DFT results

phonons at Γ and the response to a field (r2SCAN+rVV10) predicts that Ga$_6$LiSi in Cmce, no. 64 (temperature: 900, bands: hse06, carriers: holes, doping: 19) has a total (electronic + ionic) dielectric constant passed to AMSET of 26.7 and an effective polar optical phonon energy ħω_po of 16 meV.
r2SCAN meta-GGA gives Pb$_2$Ba in R$\bar{3}$m, no. 166 a shear elastic modulus of 19 GPa and an E-modulus of 46 GPa.
strained cells' stresses (r2SCAN+rVV10) predicts that Nb$_3$Ti$_3$SbTe$_{13}$ in R3m, no. 160 (temperature: 600, bands: hse06, carriers: holes, doping: 21) has an input longitudinal modulus for the AMSET calculation of 178 GPa.
DFT (PBEsol) gives Be$_{12}$SiB$_6$ in Cm, no. 8 an atomic volume of 8 A^3/atom.
r2SCAN meta-GGA gives Pd$_3$Fe in P6$_3$/mmc, no. 194 a bulk modulus of 185 GPa. Experiment gives Pd3Fe (atomically ordered cubic (Cu3Au type), Pm-3m) a bulk modulus of 183 GPa (high-pressure powder neutron diffraction).
r2SCAN meta-GGA gives the (321) facet of CuAl2-type NiTa$_2$ (spin polarization neglected) a surface energy of 3.0 J/m2.
r2SCAN+rVV10 gives skippenite (Bi$_2$TeSe$_2$) a lattice thermal conductivity κ$_a$ at 300 K from r2SCAN BTE calculations of 2.17 W/(m K), a lattice contribution to the thermal conductivity along b at 300 K (Boltzmann transport, r2SCAN meta-GGA) of 2.17 W/(m K), a c-axis lattice thermal conductivity at 300 K from the Boltzmann transport equation with r2SCAN of 0.79 W/(m K), a mean free path above which phonons carry half of the heat at 300 K (Boltzmann transport, r²SCAN) of 23.2 nm, a r2SCAN-BTE orientationally averaged lattice thermal conductivity at 300 K in the isotopically pure limit of 1.72 W/(m K) and a four-phonon scattering rate of heat-carrying phonons normalized to their total rate at 300 K (Boltzmann equation, r2SCAN functional) of 7.4 %. When it is measured, the thermal conductivity is 1.45 W/(m K) (n-type, conductivity 8.3e4 S/m) and the thermal conductivity is 1.45 W/(m K) (total, n-type).
r2SCAN+rVV10 predicts that VAl$_2$S$_4$ in P$\bar{3}$m1, no. 164 has a magnetic moment per atom of 0.0 μ_B/atom.
TASK gives Au$_2$RaSiS$_4$ in I222, no. 23 a calculated direct–fundamental bandgap difference (TASK) of 0.40 eV.
BSE on r2SCAN predicts that (SF3)(BF4) in P23 has a sulfur K-edge XANES linear dichroic signal of 0.00 Mb and a redshift of the first sulfur K-edge peak from the conduction band onset by the Bethe-Salpeter equation of 7.8 eV.
r2SCAN+rVV10 predicts that the (11$\bar{1}$) facet of YScO$_4$ in Cm, no. 8 has a surface energy of 1.1 J/m2.
r2SCAN+rVV10 gives Be3SiAs2Po2 in P-4m2 an atomic volume of 22 A^3/atom.
r2SCAN meta-GGA predicts that the (111) surface of Cs2LiBiO3 in P213 has a surface energy of 0.3 J/m2.
HSEsol predicts that Sn2GeRuS4 in P1 has a magnetic moment per atom of 0.0 μ_B/atom.
r2SCAN meta-GGA predicts that lithiated spinel TiLiO$_2$ has a magnetic moment per atom of 0.0 μ_B/atom.
r2SCAN meta-GGA gives SiTe2 in I-42d a r2SCAN-calculated ε$_{inf}$ of 7.63.
anisotropic Eliashberg theory in r2SCAN predicts that AgCu$_2$Pd$_4$H$_3$ in I4mm, no. 107 has a r2SCAN superconducting critical temperature from the anisotropic Eliashberg equations with any spin–orbit coupling (SOC) correction applied of 13.2 K.
r2SCAN meta-GGA predicts that HfSc$_3$N$_4$ in P6$_3$/mmc, no. 194 has an enthalpy of formation of -2.1 eV/atom.
r2SCAN+rVV10 predicts that SnZnSb$_2$ in I$\bar{4}$2d, no. 122 has a density of 5.72 g/cc, a formation energy with respect to competing phases of -41 meV per atom and a cohesion energy of 2.77 eV/atom. In experiments on SnZnSb2 (I-42d), the density is 5.752 g/cm³ (chalcopyrite, X-ray).
r2SCAN+U gives Cu$_2$LaO$_4$ in I4$_1$/a, no. 88 a density of 6.48 g/cc and a formation energy with respect to competing phases of -20 meV per atom.
r2SCAN+D4 gives Ge$_2$Bi$_2$Po$_3$Te$_2$ in P$\bar{3}$m1, no. 164 an enthalpy of formation of -0.1 eV/atom.
r2SCAN+D4 gives PaNTe in P4/nmm, no. 129 a shear elastic modulus of 41 GPa and an E-modulus of 96 GPa.
rev-vdW-DF2 predicts that WSi$_2$As$_2$P$_2$ in R3m, no. 160 has a density of 5.36 g/cc and a formation energy with respect to competing phases of 52 meV per atom.
r2SCAN+rVV10 gives RhH$_3$ in Cmcm, no. 63 a shear elastic modulus of 22 GPa and an E-modulus of 59 GPa.